First-principles data

1. Pt4SiGe3 [Pm], +1% biaxial strain in the (010) plane: DFT-PBEsol maximum distance from Si to its first-shell neighbors 2.615 angstrom, strain along the (010) plane normal -1.222 %
2. CsKSiF₆ [No. 216], +0.75% [110] uniaxial strain: PET-OMAD-S (machine-learned potential) strain energy per atom 0.040 meV atom⁻¹, longitudinal stress in uniaxial tension (+) or compression (−) 0.102 GPa
3. GaAlBSb₃ [No. 20]: MACE-MPA-0 (machine-learned potential) Debye temperature ΘD from the average sound velocity 250.4 K
4. BaAl₂HfO₆ [No. 123]: MS2 (remark: doubtful: it includes the strain energy of another functional's geometry) E_form -2.9 eV per atom
5. ordered W₀.₅Mo₀.₅Al₅ [No. 149]: EAM (force field) shear modulus (VRH average) 20.85 GPa, E_VRH 56.84 GPa, c11 107.4 GPa, c12 60.89 GPa, c13 45.21 GPa, c33 106.8 GPa
6. Ag₉InSb₂ [No. 187]: PET-OMAD-S (machine-learned potential) mean atomic volume 19 A^3/atom
7. tetragonal γ-lithium metaaluminate, +0.8% (001) biaxial strain: DFT-PBEsol hole effective mass mh* harmonically averaged over directions 2.542 mₑ, strain energy per atom 0.484 meV atom⁻¹, mean biaxial stress (tension positive) 1.220 GPa
8. LaMnZn₂ [No. 123], ferromagnetic (100) sheets with alternating magnetization: DFT-PBEsol mean atomic volume 18 A^3/atom
9. NaCrO2 [C2/m]: HSE03 theoretical energy gap 4.3 eV
10. c-boron nitride, -2% (001) biaxial strain: GFN1-xTB (tight binding) (remark: without LO-TO splitting) highest optical phonon frequency at Γ 1046 1/cm [experiment: unstrained BN (zinc blende (cubic), F-43m): highest zone-centre phonon = 1056 cm⁻¹ (Raman scattering)]
11. Ta3V2N5 [Amm2]: MACE-MPA-0 (machine-learned potential) bulk modulus K 327 GPa
12. SnGe₆Pb [No. 156], (0001) biaxial strain, ε∥ = +2.25%, ε⊥ = 0: vdW-DF-cx density of electronic states g(E) within roughly 0.2 eV on either side of the Fermi level 0.086 states/eV per atom
13. M'-type yttrium orthotantalate, (010) biaxial strain, ε∥ = +2%, ε⊥ = 0: DFT-PBE strain energy per atom 12.20 meV atom⁻¹, mean biaxial stress (tension positive) 7.428 GPa
14. AlBN₂ [No. 8]: DFT-PBE (remark: doubtful) hole effective mass mh* harmonically averaged over directions 0.956 mₑ
15. Hf3TiN4 [Pmm2], -0.75% uniaxial strain along [001]: DFT-r2SCAN maximum distance from Ti to its first-shell neighbors 2.211 angstrom, mean lateral strain ε_lat 0.160 %
16. epsilon-Ag3Sn [Pmmn]: revTPSS (remark: doubtful: the k-mesh, or the interpolation on it, may be too coarse) density of electronic states g(E) within roughly 0.2 eV on either side of the Fermi level 0.256 states/eV per atom
17. Ga₃Sb₂P₅ [No. 160]: DFT-PBE (remark: doubtful: the gap is so narrow that the bands may be inverted) hole effective mass mh* harmonically averaged over directions 0.249 mₑ
18. FeCoMn₂ [No. 225]: DFT-PBEsol (remark: doubtful) density of electronic states g(E) within roughly 0.2 eV on either side of the Fermi level 0.983 states/eV per atom, average Fermi velocity 2.533 10⁵ m/s, degree of spin polarisation around EF 76.27 %, largest on-site spin moment 2.290 μ_B
19. In2SeS [P63mc]: PBEsol+D3 mean atomic volume 27 A^3/atom
20. ScLuO₃ [No. 156]: DFT-PBEsol mean atomic volume 12 A^3/atom
21. ZrPtS₂Se₂ [No. 10]: GFN1-xTB (tight binding) (remark: doubtful: it relaxed to a cell whose proportions differ from the given one's by over 8%) bulk modulus K 44 GPa
22. ordered Sr₀.₅Ca₀.₅Al₂Si₂ [No. 10], -2% (001) biaxial strain: DFT-PBE mean atomic volume 21 A^3/atom
23. HfPtS₂Se₂ [No. 156], +2% [11̄00] uniaxial strain, lateral dimensions fixed: PBE+D3(BJ) hole effective mass mh* harmonically averaged over directions 1.024 mₑ, strain energy per atom 3.679 meV atom⁻¹, longitudinal stress in uniaxial tension (+) or compression (−) 2.779 GPa
24. hafnium(III) nitride (HfN) [No. 194], -3% (0001) biaxial strain: DFT-PBE unit cell dimension a 3.056 angstrom, c-axis length 5.527 angstrom, mass per unit volume 14.30 g/cm³, average nearest-neighbor distance ⟨dNN⟩ 2.241 angstrom, shortest Hf–neighbor distance in the first coordination shell 2.241 angstrom, maximum distance from Hf to its first-shell neighbors 2.241 angstrom [experiment: unstrained HfN (fcc, Fm-3m): density = 13.84 g/cm³ (theoretical density)]